* K$_{2}$ThCu$_{2}$S$_{4}$ [C2/m], external pressure of 1.5 GPa: HISS calculated E$_{gap}$ 2.31 eV; vs measured: K2ThCu2S4 (C2/m) at ambient pressure: optical gap = 2.17 eV (at an unstated temperature, by optical spectroscopy)
* MgInCl$_{3}$ [Pm-3m]: HISS calculated E$_{gap}$ 4.61 eV
* Cd$_{3}$Zn$_{2}$Te$_{5}$ [R3m], uniaxially strained by +3% along [11-20], zero transverse strain: optB88-vdW calculated E$_{gap}$ 0.47 eV; vs measured: Zn0.40Cd0.60Te (alloy, F-43m): band gap = 1.84 eV (film, 4.5 K, exciton photoluminescence plus binding energy)
* Cu$_{2}$HgCl$_{3}$I [P1]: HLE17 calculated E$_{gap}$ 1.33 eV